DFT results

2H delafossite CuAlO2 / r2SCAN meta-GGA / shear modulus G 88 GPa / tensile modulus 229 GPa
KFeRuF7 (space group Imma) / r2SCAN meta-GGA / ΔE vs. competing phases 45 meV per atom
RbReN3Cl5 (space group Immm) / r2SCAN+rVV10 / volume per atom 26.0 Å^3/atom
β-Cu2P2O7, compare: mixture / DFT-LDA / DFT-LDA atomic volume 10.62 Å^3/atom / LDA formation energy -1.868 eV atom⁻¹ / maximum atomic moment m_max within the LDA 0.56 Bohr magnetons; vs measured: volume 10.91 Å³/atom (diffraction)
Sr4SiI4 (space group C2/m) / HSE06 hybrid DFT / theoretical band gap Eg 0.79 eV
Ho24Ni15Be5 (space group P3) / a learned potential, on a structure that the potential relaxed and DFT didn't / volume after relaxation with a machine-learning interatomic potential instead of DFT 20.41 Å^3/atom / MLIP formation energy (MLIP-relaxed structure, no DFT relaxation) -0.284 eV atom⁻¹ / energy relative to competing phases from a machine-learning potential, on a geometry optimized with the potential but not with DFT 55 meV per atom
Sm3Tl5 (space group Cmcm) / the Hubbard-I limit (on PBEsol, with multiplets scaled to measurement) / f-ion valence in the Hubbard-I approximation 3 / energy to transfer an electron from the valence band to the f shell (Hubbard-I) 0.7 eV
Li9SbAs2 (space group Immm) / HSE06 hybrid DFT / theoretical direct band gap 1.53 eV / crystallographic density Dx 3.04 g/cc / ΔE vs. competing phases 24 meV per atom
TlAgZr2Se5 (space group P21/m) / r2SCAN+rVV10 / magnetic moment per atom 0.00 μ_B/atom
BaO (space group Cmcm) / DFT (PBE) / crystallographic density Dx 5.09 g/cc / atomisation energy per atom 4.93 eV atom⁻¹; vs measured: BaO (Fm-3m): cohesive energy 983 kJ/mol (298.15 K, enthalpy of atomisation at 298 K); BaO (rock salt, Fm-3m): density 5.992 g/cm³ (298 K, X-ray density)
ordered Hf0.5Ti0.5Se3 (space group Pm) / r2SCAN+rVV10 / volume per atom 22.7 Å^3/atom
NaLiSiO3 (space group Cc) / r2SCAN meta-GGA / volume per atom 11.1 Å^3/atom